Benchmark for K4ZnW3O12 (P-1)

Volume. Measurements give 17.56 Å³/atom (diffraction). Calculations give 17.68 Å³/atom with DFT-r2SCAN and 18.39 Å³/atom with DFT-HSE06.